Within PET-OMat-S (machine-learned potential), orthorhombic Ti2TaPd3Ge3 (Amm2) (+3% biaxial strain in the (100) plane) is found to have a volume of 16.1 Å³/atom.
Within PBE+D3, trigonal Na3ClI2 (P-3m1) (+3% biaxial strain in the (0001) plane) is found to have a volume of 30.3 Å³/atom.
cubic Ta2WOs (Fm-3m) was studied in DFT-r2SCAN, where its volume equals 16.4 Å³/atom.
cubic NiCl2 (Fm-3m) was studied in rev-vdW-DF2, where its volume equals 18.4 Å³/atom. In the lab, NiCl2 (R-3m) shows a volume of 20.31 Å³/atom (diffraction).
Within PET-OMat-S (machine-learned potential), tetragonal SiO2 (P41212) (at 4 GPa) is found to have a volume of 12.6 Å³/atom. Experiment gives SiO2 (P41212) at ambient pressure a volume of 14.11 Å³/atom (10 K, diffraction).
Within PBE+D3(BJ), VSnS4 (P-3m1) (+1% uniaxial strain along [1-100]) is found to have a volume of 19.7 Å³/atom.
Within DFT-PBE, KIrIn (F-43m) is found to have a volume of 26.3 Å³/atom.
C15 ZrW2 was studied in DFT-r2SCAN, where its volume equals 18.3 Å³/atom. In the lab, ZrW2 (Fd-3m) shows a volume of 18.36 Å³/atom (diffraction).
Within PET-OMAD-S+D3(BJ) (machine-learned potential), Ba3SnS5 (I4/mcm) is found to have a volume of 26.3 Å³/atom.
trigonal GaAl2As3 (P3m1) was studied in PBEsol+D3(BJ), where its volume equals 22.4 Å³/atom.
L12 Fe3Ga (Pm-3m) (spins alternating (111) planes) was studied in DFT-PBE, where its volume equals 12.0 Å³/atom. Measurements on Fe3Ga (Pm-3m) find a volume of 12.45 Å³/atom (diffraction).
Within rVV10, CdGe2Cl6 (P-3m1) is found to have a volume of 25.7 Å³/atom.